First-principles data

Q: What does HSE give for tetragonal calcium silver nitride CaAgN [I4/mmm]?
A: The computed band gap Eg is 0.71 eV.

Q: What does HSE give for rhombohedral magnesium scandium nitride Mg₃Sc₁₀N₁₂ [R3]?
A: The computed band gap Eg is 1.68 eV.

Q: What does DD-RSH-CAM with spin-orbit coupling give for monoclinic KSn₂I₄Br [P2₁/c]?
A: The computed band gap Eg is 3.23 eV.

Q: What does r²SCAN give for hexagonal Ti₂CN [P6₃/mmc]?
A: The computed band gap Eg is 0.00 eV.

Q: What does HSE give for triclinic ReTe₂ (rhenium ditelluride) [P1̄]?
A: The computed band gap Eg is 0.81 eV.

Task: estimate the r²SCAN result for monoclinic LiAgMgZn₃Al₂O₈ [P2].
Answer: computed band gap Eg 1.50 eV

Task: estimate the HSE result for monoclinic Ba₂SrVO₄N [P2₁/c].
Answer: computed band gap Eg 3.94 eV

Task: estimate the r2SCAN-L result for C15 NaAu₂.
Answer: computed band gap Eg 0.00 eV

Task: estimate the HSE result for orthorhombic Be₃SeS₂ [Cmc2₁].
Answer: computed band gap Eg 3.75 eV

Task: estimate the HSE result for tetragonal magnesium zinc beryllium telluride MgZn₂BeTe₄ [I4̄2m].
Answer: computed band gap Eg 2.74 eV

Task: estimate the evGW0 result for cubic RuTeSe [P2₁3].
Answer: computed band gap Eg 0.49 eV

Task: estimate the HSE result for orthorhombic gallium aluminum nitride Ga₃AlN₄ [Cmc2₁].
Answer: computed band gap Eg 3.77 eV
In the lab, Ga3AlN4 (alloy, P63mc) shows a band gap of 3.95 eV (film, 106 nm, 300 K, spectroscopic ellipsometry).

Q: What does HSE give for orthorhombic intermetallic ZrPtAu₂ [Pmmn]?
A: The computed band gap Eg is 0.00 eV.

Q: What does HSE give for HfZrO4 [P21]?
A: The computed band gap Eg is 5.34 eV.

Task: estimate the r²SCAN result for rhombohedral intermetallic LiBa₂Ag₁₆ [R3m].
Answer: computed band gap Eg 0.00 eV

Q: What does GW (G₀W₀@r2SCAN) give for tetragonal MgSi₅P₂ [P4̄m2]?
A: The computed band gap Eg is 1.12 eV.